How well do first-principles methods describe NdMg5Ni (Cmcm)?

Volume
- calculated, r²SCAN: 21.86 Å³/atom
- calculated, GGA-PBEsol: 21.46 Å³/atom
- expt.: 22.02 Å³/atom (293 K, diffraction)